Crystal	Symmetry	Case	experimental value	Theory	Result
FeAl2O4	Fd-3m	-	a = 8.152 Å (cubic, XRD database card)	rev-vdW-DF2	lattice constant a 8.171 Å
RbInS<sub>2</sub>	No. 15	-	volume = 29.33 Å³/atom (diffraction)	GGA-PBEsol	V/N 29.4 Å³ per atom
pyrite-type ZnS<sub>2</sub>	-	-	-	BLYP	calculated direct band gap 1.53 eV
Li2WO4	R-3	-	a = 14.361 Å (trigonal, 300 K, powder XRD)	RPBE	lattice constant a 14.816 Å; lattice constant c 9.881 Å
spinel Sn<sub>3</sub>N<sub>4</sub>	-	geometry optimized with r2SCAN	band gap = 1.6 eV (powder, soft X-ray absorption and emission spectroscopy)	HSE06 with spin-orbit coupling	calculated direct band gap 1.64 eV
vacancy-ordered double perovskite Rb<sub>2</sub>SnBr<sub>6</sub>	No. 225	-	-	r²SCAN	V/N 34.6 Å³ per atom
B2 YMg	-	-	C44 = 39 GPa	r²SCANh	single-crystal elastic constant C33 61.4 GPa; single-crystal elastic constant C44 45.6 GPa; single-crystal elastic constant C66 45.6 GPa
Ag<sub>3</sub>CuS<sub>2</sub>	No. 141	-	a = 8.633, c = 11.743 Å (jalpaite)	vdW-DF-cx	lattice constant a 8.135 Å; lattice constant c 12.536 Å